formula  symmetry  functional  optical dielectric constant calculated with r2SCAN  measured
β-tellurium(IV) oxide  Pbca  r²SCAN  4.84  TeO2 (alpha, tetragonal paratellurite, P41212): electronic permittivity 5.38 (single crystal, along c, 300 K, FT-IR reflectance)
NaPaKr2Cl6  P-3m1  r²SCAN  2.54  -
Suzuki phase Li6MgBr8  -  r²SCAN  3.18  -
BaGeN2  Cmce  r²SCAN  5.33  -